{"compound": "tetragonal Zr₂AgCd", "space_group": "P4mm, No. 99", "method": "r²SCAN", "volume [Å³/atom]": 20.9}
{"compound": "CaBi2O5", "space_group": "Pbca", "method": "r²SCAN+rVV10", "volume [Å³/atom]": 15.1}
{"compound": "Ga2SiSe", "space_group": "I-42d", "method": "r²SCAN+rVV10", "volume [Å³/atom]": 22.9}
{"compound": "monoclinic Cd₂Sn₂Sb₃P", "space_group": "C2, No. 5", "method": "r²SCAN+rVV10", "volume [Å³/atom]": 31.8}
{"compound": "monoclinic Th₅Pd₂", "space_group": "C2/c, No. 15", "method": "r²SCAN", "volume [Å³/atom]": 28.7}
{"compound": "monoclinic AgHg₂GaSe₂S₂", "space_group": "Cm, No. 8", "method": "r²SCAN+rVV10", "volume [Å³/atom]": 24.8}
{"compound": "CaSb3O7", "space_group": "P21/c", "system": "no spin", "method": "r²SCAN", "volume [Å³/atom]": 14.8}
{"compound": "ThCr2Si2-type LaCo₂Si₂", "method": "r²SCAN", "volume [Å³/atom]": 16.2, "measured": "volume = 16.27 Å³/atom (diffraction)"}
{"compound": "triclinic Ag₅Cl₇", "space_group": "P1̄, No. 2", "method": "r²SCAN+rVV10", "volume [Å³/atom]": 22.4}
{"compound": "Y3CoO6", "space_group": "Cmc21", "method": "r²SCAN", "volume [Å³/atom]": 13.2}
{"compound": "monoclinic InGaTe₃", "space_group": "Cc, No. 9", "method": "HSE", "volume [Å³/atom]": 34.7}
{"compound": "ScNi2Si3", "space_group": "I4/mmm", "method": "r²SCAN", "volume [Å³/atom]": 14.0}
{"compound": "orthorhombic BaNi₂F₆", "space_group": "Pnma, No. 62", "method": "r²SCAN", "volume [Å³/atom]": 13.8}
{"compound": "tetragonal Y₅Sc₄Ga₄", "space_group": "I4/m, No. 87", "method": "r²SCAN", "volume [Å³/atom]": 24.6}
{"compound": "orthorhombic ZrAsTe", "space_group": "Immm, No. 71", "method": "r²SCAN+rVV10", "volume [Å³/atom]": 23.8}
{"compound": "orthorhombic LaGe", "space_group": "Cmcm, No. 63", "method": "r²SCAN", "volume [Å³/atom]": 26.9, "measured": "volume = 26.46 Å³/atom (diffraction)"}
{"compound": "orthorhombic ZnTa₂O₆", "space_group": "Imm2, No. 44", "method": "r²SCAN+rVV10", "volume [Å³/atom]": 11.9, "measured": "ZnTa2O6 (Pbcn): volume = 11.32 Å³/atom (diffraction)"}
{"compound": "cubic SrPtO₃", "space_group": "Pm3̄m, No. 221", "method": "r²SCAN", "volume [Å³/atom]": 12.7}
{"compound": "Ca2Hf3O8", "space_group": "C2/m", "method": "r²SCAN0", "volume [Å³/atom]": 14.0}
{"compound": "tetragonal Zr₅Si₂Bi", "space_group": "I4/mcm, No. 140", "method": "r²SCAN", "volume [Å³/atom]": 20.7}
{"compound": "monoclinic Ag₂MgMnO₄", "space_group": "P2/m, No. 10", "method": "r²SCAN", "volume [Å³/atom]": 11.8}
{"compound": "tetragonal ordered Mg₀.₈Cd₀.₂Te", "space_group": "I4̄, No. 82", "method": "HSE", "volume [Å³/atom]": 34.0}
{"compound": "Sr2AuGe3", "space_group": "C2/m", "method": "r²SCAN", "volume [Å³/atom]": 25.0}
{"compound": "monoclinic Rb₂Te₅", "space_group": "C2/m, No. 12", "method": "HSEsol", "volume [Å³/atom]": 38.3}
{"compound": "monoclinic Ga₂Se₃", "method": "r²SCAN+rVV10", "volume [Å³/atom]": 24.6, "measured": "volume = 24.56 Å³/atom (diffraction)"}
{"compound": "CaGeO₃ perovskite", "space_group": "Pnma, No. 62", "method": "r²SCAN+rVV10", "volume [Å³/atom]": 10.3, "measured": "volume = 10.32 Å³/atom (diffraction)"}
{"compound": "orthorhombic TiSnSb", "space_group": "Fddd, No. 70", "method": "r²SCAN", "volume [Å³/atom]": 21.8, "measured": "volume = 21.56 Å³/atom (diffraction)"}
{"compound": "orthorhombic Sm₃GaO₆", "space_group": "Cmc2₁, No. 36", "method": "r²SCAN", "volume [Å³/atom]": 14.2, "measured": "volume = 14.28 Å³/atom (diffraction)"}
{"compound": "Ti3NbC", "space_group": "C2/m", "method": "r²SCAN", "volume [Å³/atom]": 14.9}
{"compound": "antiperovskite Pr₃SnN", "method": "r²SCAN+rVV10", "volume [Å³/atom]": 25.6}
{"compound": "monoclinic CoTeO₄", "space_group": "P2₁/c, No. 14", "method": "r²SCAN", "volume [Å³/atom]": 11.1}
{"compound": "tetragonal Sr₂FeO₄", "space_group": "I4/mmm, No. 139", "method": "r²SCAN", "volume [Å³/atom]": 13.0}